Calculated properties

When Sn$_6$S$_2$PoTe$_3$ (space group C2/m, #12) (+0.75% uniaxial deformation along [010]) is calculated with r2SCAN, the volume is 30.4 Å³ per atom.
We ran PBEsol on In5Ga3Bi8 (space group C2/m) and found that its bulk modulus is 51 GPa.
We ran LDA (VWN) on hcp Rb and found that its density of states within about 0.2 eV of the Fermi level is 0.896 states/eV per atom and its mean Fermi velocity is 6.551 10⁵ m/s.
We ran rev-vdW-DF2 on ZrS3 (space group Cmcm) (+0.5% uniaxial strain along [001]) and found that its electron effective mass is 0.76 electron masses.
We ran PET-OMAD-S (machine-learned potential) on Si13C (space group Imm2) and found that its formation energy is 0.07 eV per atom.
We ran PBEsol+D3(BJ) on scheelite-type CaSeO$_4$ and found that its theoretical smallest direct gap is 3.485 eV.
We ran PBEsol on Ca$_3$FeNb$_2$O$_9$ (space group P$\bar{3}$m1, #164) (at 12 GPa) (remark: doubtful: the cells may be in different spin or electronic states, so their differences needn't come from the stated change) and found that its lattice constant a is 5.363 Å, its lattice constant c is 6.593 Å, its density is 5.115 g/cm³, its mean distance to the nearest neighbour is 2.037 Å, its shortest distance from Fe to its first shell of neighbours is 1.830 Å and its longest distance from Fe to its first shell of neighbours is 1.830 Å.
When δ3-MoN (at 10 GPa) is calculated with r2SCAN, the volume is 9.8 Å³ per atom. When MoN (P63mc) at ambient pressure is measured, the volume is 10.01 Å³/atom (diffraction).
We ran r2SCAN on Hf$_4$N$_3$ (space group R$\bar{3}$m, #166) (biaxially strained by -1.5% in the (0001) plane) and found that its volume is 12.9 Å³ per atom.
When NbRuCu$_4$ (space group F$\bar{4}$3m, #216) is calculated with r²SCAN+rVV10, the formation energy is -0.03 eV per atom.
We ran HSE06 on CoPtCu$_6$ (space group P$\bar{6}$m2, #187) and found that its volume is 12.6 Å³ per atom.
When CdMg$_7$S$_6$Se$_2$ (space group P3m1, #156) is calculated with PBEsol, the hole mass (harmonic mean over directions) is 0.631 m_e.
When Sc$_3$AuGa$_3$Ge$_2$ (space group P$\bar{6}$2m, #189) is calculated with MACE-MPA-0 (machine-learned potential), the elastic constant C44 is 50.86 GPa, the Poisson's ratio (Hill average) is 0.344, the longitudinal speed of sound in a polycrystal is 4.535 km/s, the transverse speed of sound in a polycrystal is 2.209 km/s and the elastic Debye temperature is 280.8 K.
When MgCrBr$_6$ (space group R$\bar{3}$, #148) is calculated with PBEsol, the density is 4.649 g/cm³, the mean distance to the nearest neighbour is 2.479 Å, the lattice constant a is 6.362 Å, the lattice constant c is 16.99 Å and the mean distance from the Br site to its 2 nearest neighbours is 2.559 Å.
We ran r2SCAN on Cu$_2$TiS$_2$Te (space group Imm2, #44) (remark: doubtful) and found that its electron effective mass is 2.17 electron masses.
When Rh$_2$Au (space group P$\bar{3}$m1, #164) is calculated with PBEsol, the density of states within about 0.2 eV of the Fermi level is 1.330 states/eV per atom and the mean Fermi velocity is 3.559 10⁵ m/s.
When MgBe$_4$SSe$_4$ (space group R3m, #160) (biaxially strained by +3% in the (10$\bar{1}$0) plane) is calculated with PET-OMAD-S (machine-learned potential), the energy relative to the unstrained cell is 14.34 meV/atom and the mean in-plane stress, positive in tension is 4.122 GPa.
We ran HSE06 on Co$_2$IrNi (space group P4/mmm, #123) and found that its magnetic moment is 1.47 μB per atom.
When Co$_2$Pt$_4$AuCu (space group P4mm, #99) (biaxially strained by -3% in the (110) plane) is calculated with HSE06, the theoretical band gap is 0.00 eV.
When CaMn$_3$SiGe$_3$O$_{12}$ (space group R$\bar{3}$, #148) (in the CaCu$_3$SiGe$_3$O$_{12}$ lattice) is calculated with PBE0, the theoretical band gap is 4.03 eV.
When TaCoIr (space group P6$_3$/mmc, #194) is calculated with PBEsol+DMFT, the largest lasting moment of a d shell in the paramagnet is 0.208 μB, the largest instantaneous moment of a d shell is 1.417 μB and the mass enhancement of the quasiparticles is 1.256.
When TiNiCo$_6$ (space group P4/mmm, #123) (P4/mmm ordering, 33% unlike pairs) is calculated with WC, the density of states within about 0.4 eV of the Fermi level is 1.089 states/eV per atom, the spin polarisation near the Fermi level is -64.37 % and the largest spin moment on one atom is 1.655 μB.
When AgCu$_7$ (space group P$\bar{6}$m2, #187) is calculated with r2SCAN, the volume is 13.5 Å³ per atom.
We ran PBEsol+DMFT on CoN (space group P$\bar{6}$m2, #187) and found that its theoretical band gap is 0.00 eV.